Calculated properties

CdZnW2O8 (P2), +3% biaxial strain in the (010) plane, other dimensions held by DFT-PBEsol → calculated energy gap 2.9 eV
AlInPAs (Pmm2, no. 25) by PBE0@PBE → calculated energy gap 2.4 eV
NbTiGe2 (Pmmm) by DFT-PBE → calculated energy gap 0.0 eV
magnesium cadmium telluride (MgCd₅Te₆) (P3m1, no. 156) by revPBE → calculated energy gap 0.8 eV
Ge₃Si (P6₃mc, no. 186), under +4.5% shear between [0001] and [11̄00] by GFN1-xTB (tight binding) → calculated energy gap 0.0 eV
orthorhombic caustic soda by HSE06@PBE → calculated energy gap 4.6 eV
scandium indium nitride (Sc₄InN₅) (R3̄m, no. 166), (0001) in-plane biaxial strain of -1.6% by PW91 → calculated energy gap 0.4 eV
GeSiO₄ (Cmmm, no. 65) by rSCAN → calculated energy gap 3.8 eV
cesium mercury bromide (CsHgBr₃) (I4/mcm, no. 140), external pressure of 0.5 GPa by DFT-r2SCAN → calculated energy gap 0.0 eV [measured: CsHgBr3 (trigonal noncentrosymmetric, P32) at ambient pressure: band gap = 3.0 eV (powder, UV-vis diffuse reflectance)]
scandium aluminum gallium nitride (Sc₄AlGaN₆) (C2/m, no. 12), (001) in-plane biaxial strain of +2.4% by PBEsol0 → calculated energy gap 2.3 eV
zinc indium sulfide (Zn₃In₂S₆) (P3m1, no. 156), +2.25% strain along [11̄00], no Poisson relaxation by DFT (LDA) (remark: doubtful: the gap is so narrow that the bands may be crossed or inverted) → calculated energy gap 0.1 eV [measured: unstrained Zn3In2S6 (P3m1): band gap = 2.8 eV (optical absorption)]
In3GaSb4 (Amm2), at 6 GPa by DFT (LDA) → calculated energy gap 0.0 eV
lanthanum yttriate (P3̄m1, no. 164), +1% biaxial (101̄0) strain at constant perpendicular cell length by DFT-PBEsol → calculated energy gap 3.9 eV
Mo₂SSe₃ (P3m1, no. 156) by DFT (LDA) → calculated energy gap 0.6 eV
mercury zinc sulfide (HgZnS₂) (P6₃mc, no. 186), +1.5% [11̄00] uniaxial strain by DFT-r2SCAN → calculated energy gap 0.8 eV
InGa3Sb4 (P3m1), +1.5% biaxial strain in the (0001) plane by DFT-PBE → calculated energy gap 0.0 eV [measured: unstrained Ga0.75In0.25Sb (alloy, F-43m): band gap = 0.5 eV (polycrystal, 300 K, electrical and optical)]
hafnium aluminum carbide (Hf₃AlC) (Pm3̄m, no. 221), same cell size and shape as Ti₃AlC by rSCAN → calculated energy gap 0.0 eV
HgSiCSe, nanosheet, biaxial in-plane strain ε = +1.5% by PBEsol+SOC → calculated energy gap 0.0 eV
RbGaCuN2 (P-4m2), +3% uniaxial strain along [001] by DFT (LDA) → calculated energy gap 0.0 eV
tungsten molybdenum sulfide (WMoS₄), nanosheet by DFT-PBEsol → calculated energy gap 1.9 eV
α-plumbous oxide (P4/nmm, no. 129), (001) in-plane biaxial strain of -1.5% by PBE+D3(BJ) → calculated energy gap 1.2 eV [measured: unstrained PbO (litharge (α, tetragonal), P4/nmm): band gap = 1.9 eV]
dilithium sulfide (P4₂/mnm, no. 136) by GW (G₀W₀@PBE) → calculated energy gap 4.3 eV
hexagonal GeSb4Te7 (P-3m1), +1% uniaxial strain along [0001] by GLLB-SC → calculated energy gap 0.4 eV [measured: GeSb4Te7 (amorphous): optical gap = 0.5 eV (film, optical transmission)]
orthorhombic tridymite (silicon(IV) oxide) (C222₁, no. 20), +0.75% [100] uniaxial strain by HSE06@PBE → calculated energy gap 7.3 eV [measured: unstrained SiO2 (α-quartz, P3121): band gap = 8.9 eV]
ZnGeCSe (I2₁2₁2₁, no. 24) by DFT-PBEsol (remark: doubtful: the gap is so narrow that the bands may be crossed or inverted) → calculated energy gap 0.0 eV
AlGaPSb (Pmm2, no. 25) by PBE0 (remark: doubtful: the step to a band edge, which was taken from another method's bands, may not hold here) → calculated energy gap 1.5 eV
arsenic(III) selenide, nanosheet by DFT-r2SCAN (remark: doubtful: it relaxed to a cell whose proportions differ from the given one's by over 8%) → calculated energy gap 2.1 eV
LuAlO3 (C2/m), on the lattice of InAlO3 by HSE06@PBE → calculated energy gap 6.2 eV
tantalum niobium carbide (Ta₂NbC₃) (C2/m, no. 12) by r2SCAN+SOC → calculated energy gap 0.0 eV
LuNbO4 (Cmmm) by DFT-PBE → calculated energy gap 2.2 eV
yttrium scandium indium nitride (YScInN₃) (P3m1, no. 156), under +3% shear between [112̄0] and [11̄00] by vdW-DF2 → calculated energy gap 1.2 eV
zirconium molybdenum nitride (ZrMo₃N₄) (P3̄m1, no. 164), P3m1-type order, 12% pairs of dissimilar atoms by AM05 → calculated energy gap 0.0 eV